Computed values

InBNP (010) [Cm], 7.5 Å film
functional: r²SCAN
E$_{vac}$ − E$_{CBM}$: 3.97 eV

In$_{2}$GaTeSe$_{2}$, V$_{\mathrm{Ga}}^{0}$ center (next to 1 In, 2 Se and 1 Te) in a sheet, 36-atom cell
functional: HSE06
remark: doubtful
E$_{vac}$ − E$_{CBM}$: 5.68 eV

LaPTe [Pnma], (010) surface, 4.0 Å film
functional: optPBE-vdW
E$_{vac}$ − E$_{CBM}$: 4.65 eV

In$_{2}$MnZr$_{2}$S$_{6}$ (010) [C2/m], 5.4 Å film
functional: r²SCAN
remark: not the ground state
E$_{vac}$ − E$_{CBM}$: 4.44 eV

KBaSb (11-20) [P6$_{3}$/mmc], 6.0 Å film
functional: WC
E$_{vac}$ − E$_{CBM}$: 2.25 eV

SnGe$_{3}$Se$_{3}$Te (010) [Cm], 4.1 Å film
functional: r²SCAN
E$_{vac}$ − E$_{CBM}$: 3.87 eV

B5PAs3Sb [R3m], (11-20) surface, 3.4 Å film
functional: r²SCAN
E$_{vac}$ − E$_{CBM}$: 4.11 eV

SnSe [P2$_{1}$/m], nanosheet, 4 layers
functional: HSE06
remark: doubtful: the cells may differ in a second way, such as a distortion that only some of them made, so their differences needn't come from the stated change
E$_{vac}$ − E$_{CBM}$: 3.47 eV
lab value: SnSe (orthorhombic (GeS-type, Pnma)): electron affinity 4.03 eV ((100) face, photoemission plus optical absorption)

Ga$_{5}$P$_{4}$As (100) [I-4m2], 3.9 Å film
functional: r²SCAN
E$_{vac}$ − E$_{CBM}$: 3.60 eV

UO2F2, sheet
functional: r²SCAN
E$_{vac}$ − E$_{CBM}$: 6.41 eV

MgZn2Se3 [I-4m2], (100) surface, 4.0 Å film
functional: HSE03
E$_{vac}$ − E$_{CBM}$: 3.18 eV

PbSnO$_{3}$ (100) [C2/m], 6.3 Å film
functional: MVS
E$_{vac}$ − E$_{CBM}$: 3.79 eV

K$_{2}$VCl$_{3}$F (010) [Immm], 4.9 Å film
functional: HSE06
remark: not the ground state
E$_{vac}$ − E$_{CBM}$: 1.42 eV

RbBa$_{2}$TaO$_{5}$ (100) [Immm], 4.0 Å film
functional: HSE03
E$_{vac}$ − E$_{CBM}$: 1.18 eV

AgP2BiSe6 [R-3], sheet, 2 layers
functional: rev-vdW-DF2
E$_{vac}$ − E$_{CBM}$: 4.40 eV

RbNbAsO$_{5}$Cl (100) [P4/nmm], 13.4 Å film
functional: PBEsol
E$_{vac}$ − E$_{CBM}$: 4.27 eV

Cs$_{2}$SnBr$_{4}$I$_{2}$ (100) [I4/mmm], 4.0 Å film
functional: r²SCAN
E$_{vac}$ − E$_{CBM}$: 4.56 eV

ThNCl (100) [P4/nmm], 12.1 Å film
functional: r²SCAN+D3(BJ)-ATM
E$_{vac}$ − E$_{CBM}$: 1.75 eV

GaAlSe$_{3}$ [Cmc2$_{1}$], nanosheet, 3 layers
functional: r²SCAN+D3(BJ)
E$_{vac}$ − E$_{CBM}$: 3.99 eV

MgCd$_{3}$S$_{2}$Se$_{2}$ (11-20) [R3m], 10.5 Å film
functional: HSE06
E$_{vac}$ − E$_{CBM}$: 3.86 eV

KNaC$_{2}$ (010) [Pnma], 5.4 Å film
functional: LDA
E$_{vac}$ − E$_{CBM}$: 1.17 eV

Y$_{2}$Ge$_{3}$N$_{4}$O$_{3}$, thin (100)-oriented layer, about 8 Å thick (on the ordered crystal's own axes), with Sb for the outermost N
functional: LDA
E$_{vac}$ − E$_{CBM}$: 3.99 eV

CuAsO$_{4}$ (110) [I4$_{1}$md], 9.0 Å film
functional: v2-sregTM
E$_{vac}$ − E$_{CBM}$: 7.45 eV

BaZrO$_{3}$ (11-20) [R-3c], 11.8 Å film
functional: HSE06
E$_{vac}$ − E$_{CBM}$: 1.75 eV

Cd$_{5}$SSe$_{4}$ (100) [Immm], 3.9 Å film
functional: LDA
E$_{vac}$ − E$_{CBM}$: 4.29 eV

Ra$_{2}$TeH$_{2}$ (101) [I4/mmm], 4.2 Å film
functional: HSE06
E$_{vac}$ − E$_{CBM}$: 0.96 eV

Y2MnAsO8 [I-4m2], (100) surface, 7.1 Å film
functional: r²SCAN+rVV10
E$_{vac}$ − E$_{CBM}$: 4.84 eV

BaSr$_{4}$O$_{5}$ (010) [C2/m], 7.3 Å film
functional: PBEsol
E$_{vac}$ − E$_{CBM}$: 1.19 eV

In2GaAl2As5 [C2], (100) surface, 18.5 Å film
functional: LDA
E$_{vac}$ − E$_{CBM}$: 3.85 eV

Al$_{6}$PAs$_{5}$ (100) [C2], 12.0 Å film
functional: HSE06
E$_{vac}$ − E$_{CBM}$: 4.18 eV

InSbSe$_{2}$ (10-10) [R-3m], 9.6 Å film
functional: HSE06
E$_{vac}$ − E$_{CBM}$: 3.99 eV

wurtzite CdTe (10-10) [P6$_{3}$mc], 15.8 Å film
functional: PBE0@PBE
E$_{vac}$ − E$_{CBM}$: 3.63 eV
lab value: CdTe (cubic, F-43m): electron affinity 4.28 eV